Computed values

PBE gives C_N (site 2 of 4) in trigonal indium gallium nitride (In3GaN4) (P3m1) (x_C = 6.25%) a unit cell dimension a of 3.490 Å, a unit-cell edge length c of 11.45 Å, a mean dopant-site bond length (CN = 4) of 2.177 Å and a volume change per atom of 0.412 %.
PBEsol predicts that P_O (site 4 of 4) in monoclinic BaSrTi2O6 (BST50) (Pm) (1 out of 18) has a unit cell dimension a of 3.902 Å, a b of 8.110 Å, a unit-cell edge length c of 4.128 Å, a mean dopant-site bond length (CN = 2) of 2.315 Å and a volume change per atom of 6.501 %.
In experiments on GaS (hexagonal (lamellar), P63/mmc), the density is 3.86 g/cm³. PBE+D3(BJ) gives GaS (P63mc) a unit cell dimension a of 3.591 Å, a unit-cell edge length c of 30.82 Å, a theoretical density of 3.928 g/cm3, an average nearest-neighbor distance ⟨dNN⟩ of 2.341 Å and a mean interlayer distance of 7.705 Å.
rev-vdW-DF2 predicts that Fe_Sn in 1T-tin diselenide (P-3m1) (-1% biaxial strain in the (0001) plane, 1/9 doping) has a unit cell dimension a of 3.803 Å, a unit-cell edge length c of 5.799 Å, a mean dopant-site bond length (CN = 6) of 2.425 Å and a volume change per atom of -5.836 %.
PBE gives trigonal V3CN2 (P-3m1) a unit cell dimension a of 2.916 Å, a unit-cell edge length c of 7.202 Å, a theoretical density of 6.039 g/cm3, an average nearest-neighbor distance ⟨dNN⟩ of 2.053 Å and a minimum distance between any two atoms of 2.043 Å.
PBEsol gives Au_Sn in rock-salt tin monosulfide (1 out of 16) a unit cell dimension a of 5.697 Å, a mean dopant-site bond length (CN = 6) of 2.782 Å and a volume change per atom of -2.353 %.
In the lab, Mg2Ge (Fm-3m) shows a = 6.379 Å (CaF2 type, powder X-ray diffraction) and a density of 3.08 g/cm³ (antifluorite). PBEsol gives antifluorite magnesium germanide a unit cell dimension a of 6.368 Å, a theoretical density of 3.118 g/cm3, an average nearest-neighbor distance ⟨dNN⟩ of 2.758 Å and a minimum distance between any two atoms of 2.758 Å.
PBE gives LaPt2GeSi (P4/nmm) a unit cell dimension a of 4.361 Å, a unit-cell edge length c of 10.06 Å, a theoretical density of 10.93 g/cm3, an average nearest-neighbor distance ⟨dNN⟩ of 2.659 Å and a minimum distance between any two atoms of 2.454 Å.
In the lab, Cs2ZrI6 (Fm-3m) shows a = 11.613 Å (K2PtCl6 type). PBEsol predicts that cubic cesium zirconium iodide has a unit cell dimension a of 11.54 Å, a theoretical density of 4.835 g/cm3, an average nearest-neighbor distance ⟨dNN⟩ of 3.121 Å and a minimum distance between any two atoms of 2.847 Å.
In the lab, WS2 (P63/mmc) shows a = 3.155, c = 12.35 Å (hexagonal) and a density of 7.5 g/cm³ (hexagonal, 298 K). PBE+D3(BJ) predicts that hexagonal WS2 (tungsten disulfide) (P63/mmc) has a unit cell dimension a of 3.153 Å, a unit-cell edge length c of 12.13 Å, a theoretical density of 7.888 g/cm3, an average nearest-neighbor distance ⟨dNN⟩ of 2.408 Å and a mean interlayer distance of 6.063 Å.
PBE predicts that Ta_Ti in tetragonal lead titanate (P4mm) (x_Ta = 16.7%) has a unit cell dimension a of 3.920 Å, a unit-cell edge length c of 4.467 Å, a mean nearest-neighbor distance dNN of the dopant site of 1.856 Å and a volume change per atom of -2.324 %.
r2SCAN gives Cd_In (site 2 of 5) in orthorhombic intermetallic Ag4In7Bi (Amm2) (x_Cd = 3.57%) a unit cell dimension a of 9.730 Å, a b of 5.730 Å, a unit-cell edge length c of 9.906 Å, a mean dopant-site bond length (CN = 15) of 3.392 Å and a volume change per atom of -0.272 %.
PBE gives tetragonal In3PSb2 (I-4m2) a unit cell dimension a of 4.535 Å, a unit-cell edge length c of 19.20 Å, a theoretical density of 5.203 g/cm3, an average nearest-neighbor distance ⟨dNN⟩ of 2.748 Å and a minimum distance between any two atoms of 2.659 Å.
r2SCAN gives monoclinic intermetallic TaW3Mo2 (Cm) a unit cell dimension a of 9.541 Å, a b of 4.513 Å, a unit-cell edge length c of 5.507 Å and an angle between the a and c axes of the conventional cell of 125.1 °.
r2SCAN gives Br substituting for Se (site 1 of 2) in Cd5SSe4 (Imm2) (12.5% Br) a unit cell dimension a of 4.339 Å, a b of 21.76 Å, a unit-cell edge length c of 6.138 Å, a mean dopant-site bond length (CN = 4) of 2.905 Å and a volume change per atom of 3.085 %.
r2SCAN gives orthorhombic indium aluminum arsenide (InAl3As4) (Amm2) a unit cell dimension a of 4.086 Å, a b of 8.178 Å, a unit-cell edge length c of 11.57 Å, a theoretical density of 4.257 g/cm3, an average nearest-neighbor distance ⟨dNN⟩ of 2.476 Å and an average distance from Al to its 4 nearest neighbors of 2.475 Å.
PBEsol predicts that N_O in monoclinic sodium hydroxide (1 out of 8) (remark: doubtful: the cell's symmetry or starting geometry may have kept it from a lower structure) has a unit cell dimension a of 3.363 Å, a b of 3.442 Å, a unit-cell edge length c of 5.789 Å, a mean nearest-neighbor distance dNN of the dopant site of 1.041 Å and a volume change per atom of 2.423 %.
PBE gives tetragonal intermetallic Fe4Ni (I4/m) a unit cell dimension a of 6.369 Å, a unit-cell edge length c of 2.878 Å, a theoretical density of 8.025 g/cm3, an average nearest-neighbor distance ⟨dNN⟩ of 2.470 Å and a minimum distance between any two atoms of 2.465 Å.
In experiments on AlN (P63mc), a = 3.11, c = 4.982 Å (fully relaxed) and the density is 3.26 g/cm³ (point group 6mm). PBE gives wurtzite AlN (P63mc) a unit cell dimension a of 3.136 Å, a unit-cell edge length c of 5.028 Å, a theoretical density of 3.179 g/cm3, an average nearest-neighbor distance ⟨dNN⟩ of 1.906 Å and a minimum distance between any two atoms of 1.906 Å.
PBE+D3(BJ) gives I_S (site 1 of 3) in trigonal Sn2S3Se (P3m1) (x_I = 16.7%) a unit cell dimension a of 3.771 Å, a unit-cell edge length c of 12.04 Å, a mean dopant-site bond length (CN = 3) of 3.098 Å and a volume change per atom of 6.162 %.
PBEsol predicts that tetragonal B2AsSb (P-4m2) has a unit cell dimension a of 3.535 Å, a unit-cell edge length c of 5.023 Å, a theoretical density of 5.775 g/cm3, an average nearest-neighbor distance ⟨dNN⟩ of 2.141 Å and an average distance from As to its 4 nearest neighbors of 2.112 Å.
LDA gives Sb_Ge in rhombohedral GeSi7 (R3m) (1 out of 4) a unit cell dimension a of 3.864 Å, a mean dopant-site bond length (CN = 4) of 2.547 Å and a volume change per atom of 1.177 %.
PBEsol gives rhombohedral palladium nickel silicide (PdNiSi4) (R-3m) a unit cell dimension a of 3.938 Å and a unit-cell edge length c of 19.42 Å.
As measured, TiSi2 (Fddd) has a = 4.8, b = 8.27, c = 8.55 Å (quoted from Rosenkranz and Frommeyer, on the paper's own axes). PBEsol gives C54-titanium disilicide a unit cell dimension a of 4.758 Å, a b of 8.177 Å and a unit-cell edge length c of 8.507 Å.
PBE predicts that Re substituting for Ta in AgTaS3 (Cmcm) (1 in 6) has a unit cell dimension a of 3.349 Å, a b of 14.41 Å, a unit-cell edge length c of 7.738 Å, a mean dopant-site bond length (CN = 8) of 2.527 Å and a volume change per atom of -1.137 %.
PBE gives Cr_V (site 2 of 2) in monoclinic vanadium tantalum titanium carbide (V2TaTiC4) (P2/c) (x_Cr = 12.5%) a unit cell dimension a of 5.233 Å, a b of 6.071 Å, a unit-cell edge length c of 5.254 Å, a mean dopant-site bond length (CN = 6) of 2.112 Å and a volume change per atom of -0.191 %.
Measurements on Hf3AlN (phase not stated) find a density of 11.2 g/cm³ (ceramic). r2SCAN gives orthorhombic hafnium aluminum nitride (Hf3AlN) (Cmcm) a unit cell dimension a of 3.303 Å, a b of 11.32 Å, a unit-cell edge length c of 8.840 Å, a theoretical density of 11.58 g/cm3, an average nearest-neighbor distance ⟨dNN⟩ of 2.359 Å and an average distance from N to its 6 nearest neighbors of 2.241 Å.
PBEsol gives Se_Te (site 1 of 2) in tetragonal Te (tellurium) (P4/mmm) (x_Se = 3.12%) a unit cell dimension a of 3.144 Å, a unit-cell edge length c of 3.150 Å, a mean dopant-site bond length (CN = 6) of 3.091 Å and a volume change per atom of -0.729 %.
Measurements on MgTi2O5 (Cmcm) find a = 3.745, b = 9.728, c = 9.99 Å (diffraction, on the paper's own axes) and a density of 3.58 g/cm³. LDA predicts that karrooite (MgTi2O5) (Cmcm) has a unit cell dimension a of 3.703 Å, a b of 9.627 Å, a unit-cell edge length c of 9.883 Å, a theoretical density of 3.771 g/cm3, an average nearest-neighbor distance ⟨dNN⟩ of 1.875 Å and a minimum distance between any two atoms of 1.799 Å.
PBEsol predicts that InGa2Al2P5 (R3m) has a unit cell dimension a of 3.913 Å, a unit-cell edge length c of 48.08 Å, a theoretical density of 3.618 g/cm3, an average nearest-neighbor distance ⟨dNN⟩ of 2.374 Å and a minimum distance between any two atoms of 2.351 Å.
PBE gives hexagonal intermetallic AuZn (P63/mmc) a unit cell dimension a of 4.033 Å, a unit-cell edge length c of 5.454 Å, a theoretical density of 11.34 g/cm3, an average nearest-neighbor distance ⟨dNN⟩ of 2.698 Å and a minimum distance between any two atoms of 2.698 Å.
PBEsol gives monoclinic intermetallic Au5InSn6 (C2/m) a unit cell dimension a of 22.94 Å, a b of 4.418 Å, a unit-cell edge length c of 5.560 Å and an angle between the a and c axes of the conventional cell of 91.02 °.